At the optB88-vdW level, HfSnGeSiSe₈ [P2] (remark: doubtful: it includes the strain energy of another functional's geometry) shows a formation enthalpy of -0.40 eV/atom.

At the PET-MAD-S 1.6 (machine-learned potential) level, TaMo₃N₄ [P2/m] (remark: without LO-TO splitting) shows a highest-frequency Γ mode without LO–TO splitting of 543 1/cm.

At the AM05 level, WCoCuAl [P4mm] shows a density of states within about 0.2 eV of the Fermi energy of 0.559 states/eV per atom and an average electron speed at the Fermi level of 3.623 10⁵ m/s.

According to DFT (r2SCAN), TiNbS₄ [R3̄m] has a density of states within about 0.2 eV of the Fermi energy of 0.549 states/eV per atom.

At the CHGNet 0.3.0 (machine-learned potential) level, yavapaiite-type BaGeP₂O₈ (ε_[100] = -1%, uniaxial) shows a strain-induced change in total energy of 0.292 meV atom⁻¹ and a σ (uniaxial, tension positive) of -0.697 GPa.

At the DFT (PBEsol) level, Fe2CoPd [P4/mmm] (-3% biaxial strain in the (001) plane) shows a magnetic moment of 1.88 Bohr magnetons per atom.

At the DFT (PBE) level, CuCo3 [Cmmm] (on the lattice of IrCo3) shows a magnetic moment of 1.29 Bohr magnetons per atom.

At the DFT (PBE) level, Ga4AlP5 [Imm2] (-3.6% biaxial strain in the (001) plane, other dimensions held) shows a directional harmonic mean hole mass ⟨1/mh*⟩⁻¹ of 0.250 m_0, a strain-induced change in total energy of 33.65 meV atom⁻¹ and a direction-averaged in-plane stress σip (positive for tension) of -7.592 GPa.

At the DFT (PBE) level, Pb₄S₂SeTe [P2/m] ((001) biaxial strain, ε = -1.5%) shows an atomic volume of 29.4 Å^3/atom.

At the DFT (PBEsol) level, K₂LuCuI₆ [Fm3̄m] shows an electron band mass of 0.23 m_0.

According to MACE-MPA-0 (machine-learned potential), RhCo [P3m1] (+2.4% biaxial strain in the (0001) plane, other dimensions held) has a strain-induced change in total energy of 24.65 meV atom⁻¹ and a direction-averaged in-plane stress σip (positive for tension) of 11.91 GPa.

According to HSE06@PBE, SiC (silicon carbide) [P6₃mc] ((0001) biaxial strain, ε = -0.5%) has a calculated energy band gap of 2.89 eV. As measured, unstrained SiC (α, P63mc) has a band gap of 3.0 eV (300 K).

At the DFT (r2SCAN) level, MnS [Cmc21] (+1.5% uniaxial strain along [100]) shows a maximum local spin moment of 4.174 μB. As measured, unstrained MnS (α, Fm-3m) has an ordered moment of 5 μB (for Mn, low temperature, neutron diffraction).

At the GFN1-xTB (tight binding) level, W₂S₃Se [P3m1] ([112̄0] axis strained by +3%, remaining dimensions unchanged) shows a calculated direct band gap of 1.471 eV.

At the DFT (LDA) level, mitrofanovite Pt₃Te₄ (remark: doubtful: it includes the strain energy of another functional's geometry) shows a formation enthalpy of -0.32 eV/atom.

According to DFT (PBE), PbS₂O₅ [P2₁/c] has a formation enthalpy of -1.09 eV/atom.

At the DFT (PBE) level, Sc₃InN₄ [C2/m] (ε_[001] = +1.5%, uniaxial) shows a maximum first-shell N–neighbour separation r_max of 2.353 Å and an average transverse strain of -0.280 %.

At the DFT (PBEsol) level, Ba₂SrTeO₆ [R3̄] shows a lowest optical phonon frequency at Γ (imaginary shown as negative) of 38.32 1/cm, a direction-averaged optical dielectric constant of 3.964, a mean long-wavelength refractive index of 1.991 and a birefringence (ne − no) of -0.018.

At the MACE-MPA-0 (machine-learned potential) level, Ta₂O₅ (tantalum(V) oxide) [Cmmm] (initially P2/m) shows a total energy with respect to the Cmmm structure of 0.00 meV atom⁻¹.

According to DFT (PBE), CuHgSBr [Pmma] ((100) biaxial strain, ε = +2%) has an electron band mass of 0.30 m_0.

According to EAM (force field), Co3Ag [P-6m2] has a lowest optical phonon frequency at Γ (imaginary shown as negative) of 70.29 1/cm.

At the rev-vdW-DF2 level, WMo3S2Te6 [P-6m2] shows an a-axis lattice constant of 3.440 Å, a c-axis lattice parameter of 27.29 Å, a theoretical density of 7.731 g/cm^3 and an avg. NN distance rNN of 2.635 Å.

According to vdW-DF-cx, Ba3Mo2O7 [I4/mmm] has an atomic volume of 14.5 Å^3/atom.

At the DFT (PBEsol) level, Ge₂Pb₃C₃Sn₂ [R3m] shows a density of states within about 0.2 eV of the Fermi energy of 0.231 states/eV per atom.

According to DFT (PBEsol), CuPt₇ [Fm3̄m] has a density of states within about 0.2 eV of the Fermi energy of 1.198 states/eV per atom.

According to PBE+D3(BJ), a two-dimensional (2D) nanosheet of InSb (indium(III) antimonide) (remark: doubtful) has a density of states within about 0.2 eV of the Fermi energy of 0.299 states/eV per atom.

According to optB88-vdW, Sn₃GeSe₄ [Pm] ((001) biaxial strain, ε = -0.5%) has an atomic volume of 27.8 Å^3/atom.

At the DFT (LDA) level, Pt2PdNiSi4 [Pm] shows a density of states within about 0.2 eV of the Fermi energy of 0.280 states/eV per atom.

At the MACE-MPA-0 (machine-learned potential) level, MgSiO3 [R3c] shows a bulk modulus B of 216 GPa. Experimentally, MgSiO3 (Ca-poor pyroxene) has a bulk modulus of 108 GPa (adiabatic).

At the WC level, InB₃N₄ [Imm2] (remark: doubtful: it includes the strain energy of another functional's geometry) shows a formation enthalpy of -0.29 eV/atom.

According to DFT (PBEsol), B2 TiRu [Pm-3m] (+3% uniaxial strain along [001], other dimensions held) has a lowest optical phonon frequency at Γ (imaginary shown as negative) of 210.4 1/cm.

At the PET-OMat-S (machine-learned potential) level, rock-salt aluminum nitride shows a formation enthalpy of -1.29 eV/atom. Experimentally, AlN (P63mc) has a formation enthalpy of -318 kJ/mol (298 K, Kubaschewski thermochemical tables).